At the DFT-PBEsol level, zinc-blende GaN (space group F-43m) (+1.5% uniaxial strain along [111]) shows a wavenumber of the lowest-lying optical phonon at the Brillouin zone centre (negative if imaginary) of 518.8 cm⁻¹.
According to DFT-PBEsol, rhombohedral In<sub>6</sub>WO<sub>12</sub> (space group R-3) has an average volume per atom of 12.4 A^3/atom. In experiments on it, the volume is 12.19 Å³/atom (diffraction).
According to WC, cubic TiSiO<sub>4</sub> (space group F-43m) has a formation energy of -2.88 eV per atom.
At the GFN1-xTB (tight binding) level, rhombohedral IrCo<sub>3</sub>Si<sub>4</sub> (space group R3) (remark: without LO-TO splitting) shows a highest-frequency Γ mode without LO–TO splitting of 388 cm⁻¹.
At the r2SCAN+D3(BJ) level, HgZnSe2 (space group P-3m1) shows a formation energy of -0.37 eV per atom.
At the PET-OMAD-S (machine-learned potential) level, an ultrathin sheet of MoS<sub>2</sub> (-2% uniaxial strain along a shortest lattice vector) shows a strain energy of 4.251 meV/atom and a 2D uniaxial stress σ (positive in tension) of -2.411 N/m.
At the DFT-PBEsol level, orthorhombic NbRuO<sub>4</sub> (space group Cmmm) (+1% biaxial strain in the (010) plane) shows a DOS near E<sub>F</sub> (about ±0.2 eV) of 0.699 states/eV per atom, a strain energy of 4.088 meV/atom and an average in-plane stress (σ<sub>xx</sub> + σ<sub>yy</sub>)/2 (tensile > 0) of 6.215 GPa.
According to DFT (r2SCAN), Mg3ZnS2Se2 (space group I4/mmm) (+1.5% uniaxial strain along [100]) has a CBM effective mass of 0.27 m_0.
According to DFT-PBEsol, monoclinic NiZnGa<sub>4</sub> (space group C2/m) (-2.25% biaxial strain in the (001) plane, other dimensions held) has a DOS near E<sub>F</sub> (about ±0.2 eV) of 0.303 states/eV per atom and an average in-plane stress (σ<sub>xx</sub> + σ<sub>yy</sub>)/2 (tensile > 0) of -5.214 GPa.
At the DFT-PBEsol level, cubic ZrPtSi (space group F-43m) (on the lattice of TiPtSi) shows an isotropic Poisson ratio (VRH) of 0.363, a speed of sound (longitudinal, polycrystalline) of 5.980 km s⁻¹, a polycrystalline transverse sound velocity of 2.777 km s⁻¹ and a Debye temperature from elastic constants of 364.2 K.
At the GLLB-SC level, trigonal HfSnS<sub>4</sub> (space group P3m1) (remark: doubtful) shows a directional harmonic mean hole mass ⟨1/m<sub>h</sub>*⟩⁻¹ of 1.040 m_0.
According to DFT (r2SCAN), rhombohedral ordered Zn<sub>0.5</sub>Cd<sub>0.5</sub>Ga<sub>0.5</sub>Al<sub>1.5</sub>O<sub>4</sub> (space group R3m) has a unit cell dimension a of 5.835 Å, a cell length c of 14.53 Å, a ρ<sub>calc</sub> of 5.307 g/cc and a nearest-neighbor distance averaged over all atoms of 1.941 Å.
According to GW (G₀W₀@PBE), rhombohedral MgB<sub>2</sub>SnO<sub>6</sub> (space group R-3) has a calculated smallest valence-to-conduction band gap at the same k-point of 5.941 eV.
At the DFT-PBEsol level, rhombohedral BaFe<sub>2</sub>ZrO<sub>6</sub> (space group R3) shows an average volume per atom of 12.0 A^3/atom.
According to CHGNet 0.3.0 (machine-learned potential), tetragonal Ba<sub>2</sub>BiTaO<sub>6</sub> (space group P4/mmm) (at 12 GPa) has an average volume per atom of 15.0 A^3/atom.
At the DFT-PBEsol level, TaB (space group Fm-3m) (on the lattice of TaC) (remark: without LO-TO splitting) shows a highest-frequency Γ mode without LO–TO splitting of 673 cm⁻¹.
According to SevenNet-l3i5 (machine-learned potential), tetragonal Pb<sub>2</sub>ZrNbO<sub>6</sub> (space group P4mm) has a wavenumber of the lowest-lying optical phonon at the Brillouin zone centre (negative if imaginary) of -59.20 cm⁻¹.
According to PBE+D3(BJ), rhombohedral AuAlSSe (space group R3m) has a formation energy of -0.42 eV per atom.
At the DFT-PBEsol level, orthorhombic PbAl<sub>2</sub>S<sub>4</sub> (space group Cccm) (-1% biaxial strain in the (001) plane) shows an average volume per atom of 22.2 A^3/atom.
According to PET-OMAD-S (machine-learned potential), AlVC2 (space group P3m1) (+1% biaxial strain in the (0001) plane) has an average volume per atom of 10.6 A^3/atom.
According to HSE06@PBE, monoclinic Ga2S3 (space group Cc) (remark: doubtful) has a calculated E<sub>gap</sub> of 2.74 eV. As measured, Ga2S3 (Cc) has a band gap of 2.8 eV.
At the DFT-PBE level, KBBF (KBe<sub>2</sub>BO<sub>3</sub>F<sub>2</sub>) shows a wavenumber of the lowest-lying optical phonon at the Brillouin zone centre (negative if imaginary) of 79.06 cm⁻¹, a one-third of the trace of the high-frequency dielectric tensor of 2.159, a zero-frequency electronic refractive index (directional average) of 1.470 and a n<sub>e</sub> − n<sub>o</sub> of -0.091. As measured, it has a refractive index of 1.478 (single crystal, at 632.8 nm, in the basal plane) and a size of the birefringence of 0.08 (single crystal, at 200 nm).
According to PBE+U, K2CuMn3F12 (space group R-3m) has a largest atomic spin magnetic moment of 4.150 μ_B.
According to PBE+D3(BJ), tetragonal LuIn<sub>2</sub>Ga (space group P4/mmm) (+1.6% uniaxial strain along [100]) has a DOS near E<sub>F</sub> (about ±0.2 eV) of 0.398 states/eV per atom, a mean Fermi speed of 7.439 10⁵ m/s and a σ (uniaxial, tension positive) of 1.388 GPa.